Computed values

| Formula | Space group | Case | Functional | Remark | Calculated E_gap [eV] | experiment |
|---|---|---|---|---|---|---|
| VZrN2 | P3m1 | under biaxial strain of +2% in the (0001) plane, other dimensions fixed | rSCAN | - | 0.00 | - |
| ZnK2Cl2Br2 | I4/mmm | - | hybrid DFT (HSE06) | - | 4.07 | - |
| PbHfSe3 | Amm2 | - | hybrid DFT (HSE06) | - | 0.71 | - |
| SnAlAg6Mg8 | I4/mmm | - | hybrid DFT (HSE06) | - | 0.00 | - |
| GaInS3 | P61 | - | hybrid DFT (HSE06) | - | 3.25 | band gap 2.73 eV (imaging spectroscopic ellipsometry) |
| Heusler MnNi2Sb | Fm-3m | -1% uniaxial strain along [001] | DFT-PBEsol | - | 0.00 | - |
| SnS2O8 | C2/m | - | GW (G0W0 from HSE06) | - | 6.58 | - |
| In5Ga3Se7S | P3m1 | at 1 GPa | HSE06+D3 | - | 1.29 | - |
| NbTlOBr4 | C2 | - | DFT (LDA) | - | 0.98 | - |
| C4H4Br2HgN2 | C2/c | - | DD-PBE0 | - | 4.01 | - |
| ZnCd5S3Se3 | P3m1 | -2.25% isotropic strain within the (10-10) plane | WC | - | 0.50 | - |
| Al2PtIrMg4 | P-6m2 | +2% isotropic strain within the (0001) plane | HSEsol | - | 0.00 | - |
| Cd3BeS4 | R-3m | - | hybrid DFT (HSE06) | - | 1.22 | - |
| GaB3N2P2 | - | nanosheet, -1% in-plane uniaxial strain perpendicular to the shortest lattice vector | GW (G0W0 from r2SCAN) | - | 3.31 | - |
| HfHgN2 | P3m1 | - | r2SCAN+D3(BJ)-ATM | - | 0.57 | - |
| NiO2F | C2221 | - | hybrid DFT (HSE06) | - | 0.00 | - |
| ordered Hf0.5Zr0.5B2 | P6/mmm | -2% isotropic strain within the (10-10) plane | r2SCAN+D3(BJ)-ATM | - | 0.00 | - |
| PtCo5TaTi | Pmm2 | - | HSEsol | - | 0.00 | - |
| Cr3MnSe8 | R-3m | -4.5% biaxial strain in the (0001) plane | rev-vdW-DF2+SOC | - | 0.00 | - |
| C4H12Ag2N4O8Pt | P21/c | external pressure of 2 GPa | DFT (LDA) | - | 1.06 | - |
| ErCu2As2 | P-3m1 | - | DFT-PBEsol | - | 0.00 | - |
| GaIn5As3Sb3 | Pmm2 | - | SCAN0 | doubtful | 0.21 | - |
| V3SnO8 | P2 | - | revTPSS | - | 0.00 | - |
| C5H5FBrN | P21/m | external pressure of 1.5 GPa | HSE06+D3 | - | 3.56 | - |
| RuNiPt6Rh4 | P-1 | - | DFT-PBEsol | - | 0.00 | - |
| PbTlIBr2 | Cmc21 | at the lattice parameters of CsPbIBr2 | hybrid DFT (HSE06) | - | 3.42 | - |
| AgC6F5 | Cmcm | - | PBE0 | - | 4.88 | - |
| ordered Hf0.5Ti0.5SnS4 | C2/m | +2.4% isotropic strain within the (001) plane | r2SCANh | - | 0.83 | - |
| In2Ga3Al3Sb8 | P3m1 | - | hybrid DFT (HSE06) | - | 0.63 | - |
| Hf9Ni11 | I4/m | at 2 GPa | DFT (r2SCAN) | - | 0.00 | - |
| CoMnGe | I4mm | - | HISS | doubtful: it relaxed to a cell whose proportions differ from the given one's by over 8% | 0.00 | - |
| RhSrO6Br | P312 | - | revM11 | - | 7.46 | - |